Q: What does r²SCAN+rVV10 give for cubic Zr8C4N3 (P4_332)?
A: The magnetization M is 0.00 Bohr magnetons per atom.

Task: estimate the HSE06 hybrid DFT result for triclinic CaAsP2 (P-1).
Answer: magnetization M 0.00 Bohr magnetons per atom

Task: estimate the r2SCAN meta-GGA result for tetragonal Ti4Ir3 (I4/mmm) (remark: the magnetic order is undecided).
Answer: magnetization M 0.10 Bohr magnetons per atom

Q: What does r²SCAN+rVV10 give for Ca2GeSe2S2 (Ama2)?
A: The magnetization M is 0.00 Bohr magnetons per atom.

Task: estimate the r2SCAN meta-GGA result for hexagonal SrC6 (P6_3/mmc).
Answer: magnetization M 0.00 Bohr magnetons per atom

Task: estimate the r²SCAN+U result for monoclinic Ca3Mn2WO9 (P2_1/c) (remark: the magnetic order is undecided).
Answer: magnetization M 0.53 Bohr magnetons per atom

Task: estimate the r²SCAN+rVV10 result for α-RhBi2.
Answer: magnetization M 0.00 Bohr magnetons per atom

Task: estimate the r2SCAN meta-GGA result for cubic Yb2V2O7 (Fd-3m).
Answer: magnetization M 0.00 Bohr magnetons per atom
In experiments on it, the net moment is 0.482 μB/atom (give or take 0.1, at 4.2 K, by bulk magnetic measurements).

Q: What does r²SCAN+U give for hollandite TiO2?
A: The magnetization M is 0.00 Bohr magnetons per atom.

Q: What does r2SCAN meta-GGA give for orthorhombic Sc3S4 (Cmmm)?
A: The magnetization M is 0.00 Bohr magnetons per atom.

Task: estimate the r2SCAN meta-GGA result for hexagonal Si3As2O9 (P6_3/m).
Answer: magnetization M 0.00 Bohr magnetons per atom

Q: What does r²SCAN+rVV10 give for monoclinic La5B2N6 (C2/m)?
A: The magnetization M is 0.00 Bohr magnetons per atom.

Task: estimate the r2SCAN meta-GGA result for MnP-type FeAs (Pnma).
Answer: magnetization M 0.00 Bohr magnetons per atom

Task: estimate the r²SCAN+rVV10 result for monoclinic CuMgGaTe3 (Cm).
Answer: magnetization M 0.00 Bohr magnetons per atom

Task: estimate the HSE06 hybrid DFT result for tetragonal CuCd2GaS4 (I-4).
Answer: magnetization M 0.00 Bohr magnetons per atom

Task: estimate the r2SCAN meta-GGA result for orthorhombic LaAsTe (Pnma).
Answer: magnetization M 0.00 Bohr magnetons per atom